Computed values

Q: What does r²SCAN+rVV10 give for TiP2S7 (C2)?
A: The volume is 25.0 Å^3/atom.

Q: What does r²SCAN+rVV10 give for As$_{2}$O$_{3}$ (Cc, #9)?
A: The ρ is 4.14 g cm⁻³, the formation energy with respect to competing phases is 8 meV/atom and the cohesive energy is 4.22 eV/atom.
Experimentally, As2O3 (phase not stated) has a density of 3.86 g/cm³ (printed as specific gravity) and a cohesive energy of 4.16 eV per atom (heats of formation).

Task: estimate the PBEsol result for SrCa$_{3}$Zr$_{4}$O$_{12}$ (P4$_{2}$mc, #105) (remark: without LO-TO splitting).
Answer: highest Γ-point phonon frequency 773 cm-1

Q: What does r²SCAN+rVV10 give for Cs$_{2}$GeCl$_{4}$ (Fmm2, #42)?
A: The pressure derivative of the average refractive index (dn/dP) is 97.60 10⁻³ per GPa, the highest photoelastic stress coefficient is 98.9 per TPa, the maximum M$_{2}$ (longitudinal acoustic mode) is 492.8 10⁻¹⁵ s³/kg and the highest value of the Brillouin figure n⁷p²/(ρv) is 6414.1 10⁻⁹ m² s/kg.

Q: What does HSE06 give for K$_{2}$CdO$_{2}$ (Pbcn, #60)?
A: The calculated E$_{g}$ (direct) is 2.78 eV.

Task: estimate the r2SCAN result for AcCuSnSe$_{3}$ (Cmcm, #63).
Answer: ε$_{∞}$ 10.28

Q: What does r²SCAN+rVV10 give for LiNdSb$_{2}$ (P4/nmm, #129) (remark: 4f moments left out)?
A: The magnetic moment per atom is 0.00 μB per atom.

Task: estimate the r2SCAN result for the (001) surface of Sr2CuO2Cl2 (I4/mmm).
Answer: VBM depth below vacuum 5.61 eV

Task: estimate the r²SCAN+rVV10, from the Fermi surface result for Y$_{3}$Rh$_{7}$Si$_{2}$ (R$\bar{3}$m, #166).
Answer: average Drude plasma frequency 2.56 eV

Q: What does r2SCAN give for PbO (P213)?
A: The volume is 19.8 Å^3/atom.
In experiments on PbO (P4/nmm), the volume is 19.63 Å³/atom (78 K, diffraction).

Task: estimate the r2SCAN result for SrBiO$_{2}$Cl (Cmcm, #63) (remark: without LO-TO splitting).
Answer: highest Γ-point phonon frequency 574 cm-1

Q: What does r²SCAN+D4 give for BiZnAsBr$_{2}$ (Pm, #6) (remark: or more)?
A: The hole effective mass in the heaviest direction is 50 m0.